Simulation summary

compound, space group, system, theory, remark, result, experimental value
cubic CdSe, F4̄3m, "ε_[110] = +1%, uniaxial", rVV10, -, "energy relative to the unstrained cell 0.285 meV/atom; uniaxial stress, positive in tension 0.366 GPa", -
Sr, Im-3m, +1.6% biaxial strain in the (001) plane, PBEsol+SOC, -, density of states within about 0.2 eV of the Fermi level 1.163 states/eV per atom, -
monoclinic InGa₂AlP₄, Cm, "(010) plane strained biaxially by +2%, remaining dimensions unchanged", DFT (PBE), -, computed band gap 1.07 eV, -
orthorhombic H₂Mg₂SiO₅, Imm2, -, revTPSS, -, hole mass (harmonic mean over directions) 6.619 m_e, -
monoclinic In₅AlP₄As₂, Cm, -, DFT (PBEsol), -, mean electron mass 0.05 m_e, -
trigonal Cu₄Sc₃GaO₈, P3̄m1, -, MACE-MPA-0 (machine-learned potential), -, bulk modulus 137 GPa, -
tetragonal perovskite BaTiO₃, -, (001) plane strained biaxially by +1%, PET-OMAD-S (machine-learned potential), -, volume 12.8 Å³/atom, unstrained BaTiO3 (P4mm): volume = 12.86 Å³/atom (diffraction)
rhombohedral ZnMnSeTe, R3̄m, -, DFT (LDA), -, energy of formation -0.09 eV/atom, -
alpha-quartz SiO₂, P3₁21, -, DFT (PBE), -, lattice constant a 5.025 Å; lattice constant c 5.519 Å; density 2.480 g/cm³; mean distance to the nearest neighbour 1.636 Å, "a = 4.914, c = 5.405 Å (298 K, X-ray diffraction), density = 2.648 g/cm³ (α-quartz, calculated from cell)"
hexagonal BN, P6₃/mmc, (0001) plane strained biaxially by +2%, PBE0@PBE, -, computed smallest direct gap 5.470 eV, "BN (hexagonal layered, P63/mmc): smallest direct gap = 6.36 eV (film, 300 K, photocurrent excitation spectroscopy)"
monoclinic Hf₂SiGe, C2/m, with the lattice vectors of Ti₂SiGe, WC, -, density of states within about 0.2 eV of the Fermi level 0.297 states/eV per atom; mean Fermi velocity 5.970 10⁵ m/s, -
trigonal Li₂Ga₂SSe₃, P3m1, with the lattice vectors of In₂Ga₂SSe₃, PBE+D3(BJ), without LO-TO splitting, top optical phonon 419 cm-1, -